DFT results

Zn2CdMg2Se5 [I-4m2] / r2SCAN / atomic volume 25.3 Å³/atom
GaIr3 [Cmmm] / vdW-DF-cx / atomic volume 14.2 Å³/atom
YWO4 [Cmmm] / PBEsol / atomic volume 12.8 Å³/atom
InNi3 [P63/mmc], biaxially strained by +1.5% in the (11-20) plane / r2SCAN / atomic volume 12.9 Å³/atom
NbTaN2 [P-62m] / r2SCAN / atomic volume 10.8 Å³/atom
Hf4CN3 [Pmmm] / r²SCAN-L / atomic volume 11.8 Å³/atom
Hf4IrAu [P4/mmm] / r²SCAN-L / atomic volume 19.6 Å³/atom
Mg2RbCsCl6 [Fm-3m] / PBEsol / atomic volume 25.0 Å³/atom
MgPd2In [Fm-3m] / HISS / atomic volume 16.6 Å³/atom
ZnHf2N [R-3m], biaxially strained by +2.4% in the (0001) plane / MS-B86bl / atomic volume 15.8 Å³/atom
InAg2Ca [Fm-3m], at 1.5 GPa / r2SCAN / atomic volume 21.0 Å³/atom
HgCs2Br3Cl [Cm] / PBEsol (remark: doubtful: it relaxed to a cell whose proportions differ from the given one's by over 8%) / atomic volume 37.1 Å³/atom
Mg2AsH [R-3m] / SCAN / atomic volume 21.6 Å³/atom
CuPS3 [P42/mnm], at 2 GPa / MACE-MPA-0 (machine-learned potential) / atomic volume 20.2 Å³/atom
As4Se3 [R-3m] / vdW-DF-cx / atomic volume 22.1 Å³/atom
Mo5Nb2Ti [I4/mmm] / r²SCAN+SOC / atomic volume 16.1 Å³/atom
Ga3InP4 [Pm], at 1.5 GPa / r2SCAN / atomic volume 21.2 Å³/atom
BiAgSrBa [F-43m], biaxially strained by +1.5% in the (111) plane / PBEsol / atomic volume 33.8 Å³/atom
Zn2CuTa3 [P4/mmm] / HSE06 / atomic volume 15.6 Å³/atom
Ta2VC2Si [I4mm] / r2SCAN / atomic volume 13.2 Å³/atom
RuFe2V5 [Cmmm] / PBEsol / atomic volume 12.1 Å³/atom
Ga4AgCuAs2Te4 [C222] / vdW-DF2 / atomic volume 30.7 Å³/atom
Pt2HfB2 [I4/mmm] / r2SCAN / atomic volume 12.5 Å³/atom
In2Hf2N [R-3m], at 8 GPa / HSE06 / atomic volume 17.6 Å³/atom
IrSrO3 [Imma] / HSE06 / atomic volume 12.1 Å³/atom
BeMg3Te4 [I-42m] / MS-B86bl / atomic volume 31.4 Å³/atom
AuPtTi [P4/nmm] / HSE12s / atomic volume 16.0 Å³/atom
bct Sn [I4/mmm] / r2SCAN / atomic volume 27.1 Å³/atom [observed: volume = 29.51 Å³/atom (diffraction)]
Li2B2ZrO6 [R-3m] / optB88-vdW / atomic volume 11.2 Å³/atom
calcite-type MgCO3, biaxially strained by -0.75% in the (0001) plane / WC / atomic volume 9.3 Å³/atom [observed: unstrained MgCO3 (R-3c): volume = 9.30 Å³/atom (diffraction)]
NbSn2ScO6 [Amm2] / PET-OMAD-S (machine-learned potential) / atomic volume 13.7 Å³/atom
In5P4Sb [I-4m2] / vdW-DF3-opt2 / atomic volume 27.7 Å³/atom